1. tetragonal Ag$_6$InSi (P4/mmm, tetragonal), +1.5% biaxial strain in the (001) plane: r2SCAN meta-GGA lattice constant a 4.191 Å, lattice constant c 8.042 Å, density 9.290 g/cm³, mean distance to the nearest neighbour 2.872 Å, shortest distance from In to its first shell of neighbours 2.963 Å, longest distance from In to its first shell of neighbours 2.967 Å
2. tetragonal K$_3$Fe$_2$F$_7$ (I4/mmm, tetragonal): PBE+U lattice constant a 4.241 Å, lattice constant c 21.20 Å [observed: a = 4.13, c = 21.15 Å (Sr3Ti2O7 type)]
3. trigonal Ga$_5$AlAs$_5$Sb (P3m1, trigonal): DFT (PBEsol) lattice constant a 4.046 Å, lattice constant c 20.03 Å, density 5.099 g/cm³, mean distance to the nearest neighbour 2.471 Å
4. orthorhombic Sr$_4$ZrMn$_3$O$_{12}$ (Cmmm, orthorhombic): PBE+U lattice constant a 7.915 Å, lattice constant b 15.66 Å, lattice constant c 4.028 Å
5. Sr2CoB6O12 (R-3): PBE+U lattice constant a 6.961 Å, lattice constant c 16.72 Å
6. AgSbF2Br2 (P4mm), -0.5% biaxial strain in the (001) plane: PBE+D3(BJ) lattice constant a 3.858 Å, lattice constant c 8.552 Å, density 5.577 g/cm³, mean distance to the nearest neighbour 2.481 Å, shortest distance from Sb to its first shell of neighbours 2.172 Å, longest distance from Sb to its first shell of neighbours 2.172 Å
7. ilmenite-type nickel(II) titanate, +1.2% biaxial strain in the (0001) plane: DFT (PBE) lattice constant a 5.126 Å, lattice constant c 13.68 Å, density 4.947 g/cm³, mean distance to the nearest neighbour 1.929 Å, shortest distance from O to its first shell of neighbours 1.894 Å, longest distance from O to its first shell of neighbours 2.128 Å [observed: unstrained NiTiO3 (R-3): density 5.08 g/cm³; unstrained NiTiO3 (ilmenite, R-3): a = 5.032, c = 13.792 Å]
8. InGa3O6 (R-3): DFT (PBEsol) lattice constant a 5.133 Å, lattice constant c 27.51 Å, density 6.666 g/cm³, mean distance to the nearest neighbour 1.960 Å
9. rhombohedral GeSi$_3$C$_6$ (R3m, rhombohedral), at 8 GPa: rev-vdW-DF2 lattice constant a 2.781 Å, lattice constant c 42.62 Å, density 3.996 g/cm³, mean distance to the nearest neighbour 1.727 Å, shortest distance from Si to its first shell of neighbours 1.797 Å, longest distance from Si to its first shell of neighbours 2.348 Å
10. ZnCdSSe (Pm), +1% uniaxial strain along [010]: r2SCAN meta-GGA lattice constant a 7.070 Å, lattice constant b 4.093 Å, lattice constant c 7.078 Å, density 4.985 g/cm³, mean distance to the nearest neighbour 2.434 Å, shortest distance from Cd to its first shell of neighbours 2.534 Å
11. tetragonal Zr$_3$Nb$_2$C$_5$ (I4/mmm, tetragonal), at 5 GPa: DFT (PBE) lattice constant a 3.247 Å, lattice constant c 22.86 Å, density 7.159 g/cm³, mean distance to the nearest neighbour 2.257 Å, shortest distance from C to its first shell of neighbours 2.228 Å, longest distance from C to its first shell of neighbours 2.371 Å
12. trigonal AlB$_3$N$_3$As (P3m1, trigonal): r2SCAN+D3(BJ) lattice constant a 2.666 Å, lattice constant c 14.31 Å, density 3.325 g/cm³, mean distance to the nearest neighbour 1.755 Å, shortest distance from As to its first shell of neighbours 2.177 Å, longest distance from As to its first shell of neighbours 2.177 Å
13. orthorhombic SnMgO$_2$ (Imma, orthorhombic), +3% biaxial strain in the (001) plane: rev-vdW-DF2 lattice constant a 5.686 Å, lattice constant b 5.742 Å, lattice constant c 8.483 Å, density 4.197 g/cm³, mean distance to the nearest neighbour 2.093 Å, shortest distance from O to its first shell of neighbours 2.037 Å
14. rhombohedral GaPbTe (R$\bar{3}$m, rhombohedral), -1.5% biaxial strain in the (0001) plane: rev-vdW-DF2 lattice constant a 3.902 Å, lattice constant c 43.12 Å, density 7.087 g/cm³, mean distance to the nearest neighbour 2.730 Å, shortest distance from Ga to its first shell of neighbours 2.660 Å, longest distance from Ga to its first shell of neighbours 2.870 Å
15. trigonal Sn$_2$Ti$_2$SSe$_7$ (P3m1, trigonal), +0.8% uniaxial strain along [11-20]: rev-vdW-DF2 lattice constant a 3.693 Å, lattice constant c 24.12 Å, density 5.325 g/cm³, mean distance to the nearest neighbour 2.619 Å, shortest distance from Sn to its first shell of neighbours 2.697 Å, longest distance from Sn to its first shell of neighbours 2.705 Å
16. monoclinic NbWS$_3$Se (C2/m, monoclinic), -1.5% biaxial strain in the (100) plane: PBE+D3(BJ) lattice constant a 25.03 Å, lattice constant b 3.211 Å, lattice constant c 5.563 Å, density 6.874 g/cm³, mean distance to the nearest neighbour 2.434 Å, shortest distance from Se to its first shell of neighbours 2.538 Å
17. trigonal Cd$_2$SeTe (P3m1, trigonal): DFT (PBEsol) lattice constant a 4.447 Å, lattice constant c 7.280 Å, density 5.745 g/cm³, mean distance to the nearest neighbour 2.683 Å, shortest distance from Cd to another atom 2.637 Å
18. orthorhombic Ba$_2$ZrTiO$_6$ (Pmm2, orthorhombic), at 12 GPa: DFT (PBE) lattice constant a 4.048 Å, lattice constant b 8.012 Å, lattice constant c 4.079 Å, density 6.397 g/cm³, mean distance to the nearest neighbour 2.120 Å, shortest distance from O to its first shell of neighbours 1.847 Å
19. Hg2Zn6S7Se (P3m1), -1% biaxial strain in the (11-20) plane: DFT (PBE) lattice constant a 3.933 Å, lattice constant c 25.89 Å, density 5.201 g/cm³, mean distance to the nearest neighbour 2.376 Å, shortest distance from S to its first shell of neighbours 2.332 Å, longest distance from S to its first shell of neighbours 2.542 Å
20. orthorhombic CaCuOS (Pmmm, orthorhombic): DFT (PBE) lattice constant a 3.691 Å, lattice constant b 4.066 Å, lattice constant c 4.485 Å, density 3.743 g/cm³, mean distance to the nearest neighbour 2.264 Å
21. tetragonal Sr$_2$TaSnO$_6$ (P4/mmm, tetragonal), at 5 GPa: r2SCAN meta-GGA lattice constant a 5.705 Å, lattice constant c 4.022 Å, density 7.241 g/cm³, mean distance to the nearest neighbour 2.178 Å, mean distance from the Ta site to its 6 nearest neighbours 2.010 Å
22. trigonal Mo$_2$V$_2$S$_5$Se$_3$ (P3m1, trigonal): PBE+D3(BJ) lattice constant a 3.194 Å, lattice constant c 24.25 Å, density 5.358 g/cm³, mean distance to the nearest neighbour 2.402 Å, shortest distance from Mo to its first shell of neighbours 2.398 Å, longest distance from Mo to its first shell of neighbours 2.522 Å
23. rhombohedral InGaN$_2$ (R3m, rhombohedral), at 1 GPa: DFT (PBEsol) lattice constant a 3.344 Å, lattice constant c 16.52 Å, density 6.616 g/cm³, mean distance to the nearest neighbour 1.990 Å
24. tetragonal CuIn$_2$Sn$_2$ (I4/mmm, tetragonal): DFT (PBEsol) lattice constant a 3.149 Å, lattice constant c 23.00 Å, density 7.725 g/cm³, mean distance to the nearest neighbour 2.971 Å
25. geikielite (magnesium metatitanate), at 6 GPa: DFT (PBEsol) lattice constant a 5.007 Å, lattice constant c 13.66 Å, density 4.036 g/cm³, mean distance to the nearest neighbour 1.887 Å, shortest distance from Ti to its first shell of neighbours 1.854 Å, longest distance from Ti to its first shell of neighbours 2.075 Å [observed: MgTiO3 (R-3) at ambient pressure: density 3.91 g/cm³ (298 K); MgTiO3 (geikielite, ilmenite type, R-3) at ambient pressure: a = 5.054, c = 13.898 Å (299 K, X-ray diffraction)]
26. orthorhombic RhCoAs (Pnma, orthorhombic), +3.6% uniaxial strain along [010]: DFT (PBE) lattice constant a 5.861 Å, lattice constant b 3.924 Å, lattice constant c 6.949 Å, density 9.842 g/cm³, mean distance to the nearest neighbour 2.343 Å, shortest distance from As to its first shell of neighbours 2.290 Å [observed: RhCoAs (Pnma): a = 5.918, b = 3.746, c = 7.029 Å (diffraction, on the paper's own axes)]
27. Ga8TeSe7 (P3m1), +0.5% uniaxial strain along [11-20]: PBE+D3(BJ) lattice constant a 3.815 Å, lattice constant c 31.95 Å, density 5.091 g/cm³, mean distance to the nearest neighbour 2.473 Å, shortest distance from Te to its first shell of neighbours 2.610 Å, longest distance from Te to its first shell of neighbours 2.612 Å
28. monoclinic Ba$_2$BiTaO$_6$ (C2/m, monoclinic): DFT (PBEsol) lattice constant a 10.43 Å, lattice constant b 6.026 Å, lattice constant c 6.103 Å, density 8.061 g/cm³, mean distance to the nearest neighbour 2.169 Å, β of the conventional cell 125.2 °
29. rhombohedral Pb$_5$C$_4$Ge (R3m, rhombohedral), at 1.5 GPa: DFT (PBEsol) lattice constant a 3.800 Å, lattice constant c 48.78 Å, density 9.445 g/cm³, mean distance to the nearest neighbour 2.319 Å, shortest distance from Pb to its first shell of neighbours 2.249 Å, longest distance from Pb to its first shell of neighbours 2.320 Å
30. monoclinic ZnGaS$_2$Cl (P2/m, monoclinic), at 4.5 GPa: DFT (PBE) lattice constant a 3.858 Å, lattice constant b 3.462 Å, lattice constant c 7.348 Å, density 4.044 g/cm³, mean distance to the nearest neighbour 2.371 Å, shortest distance from Cl to its first shell of neighbours 2.592 Å
31. orthorhombic GeSi$_7$ (Pmm2, orthorhombic), at 2 GPa: DFT (PBEsol) lattice constant a 3.839 Å, lattice constant b 7.677 Å, lattice constant c 5.410 Å, density 2.803 g/cm³, mean distance to the nearest neighbour 2.341 Å, shortest distance from Ge to its first shell of neighbours 2.371 Å
32. monoclinic Hf$_3$TiS$_8$ (P2/m, monoclinic), +1.5% biaxial strain in the (001) plane: PBE+D3(BJ) lattice constant a 6.230 Å, lattice constant b 3.602 Å, lattice constant c 11.33 Å, density 5.485 g/cm³, mean distance to the nearest neighbour 2.504 Å, shortest distance from Hf to its first shell of neighbours 2.534 Å